Simulation summary

vdW-DF-cx run on Cd2MgS3 (P3m1) finished: calculated band gap = 1.50 eV
HSE06 run on Gd₃CeO₄ (Amm2, #38), under 15 GPa finished: calculated band gap = 0.00 eV
r2SCAN run on CdZn4Te5 (I-4m2), +1.5% biaxial strain in the (001) plane finished: calculated band gap = 1.36 eV
vdW-DF-C09 run on ZrO₂ (I4₁/amd, #141), at the lattice parameters of TiO₂ finished: calculated band gap = 3.79 eV; vs experimental value: ZrO2 (phase not stated): band gap 5.8 eV (gate oxide)
HSE06 run on AgCuO (Cmme, #67) (remark: doubtful: the step to a band edge, which was taken from another method's bands, may not hold here) finished: calculated band gap = 1.57 eV
HSE06 run on Bi₄O₃Te₃, 2D sheet finished: calculated band gap = 1.02 eV
HSE06@PBE run on Ga2O3 (Ia-3) finished: calculated band gap = 4.15 eV; vs experimental value: Ga2O3 (C2/m): band gap 4.8 eV
LDA+U run on CdCl2 (R-3m) finished: calculated band gap = 3.08 eV; vs experimental value: band gap 6.4 eV (single crystal, near-normal-incidence reflectance)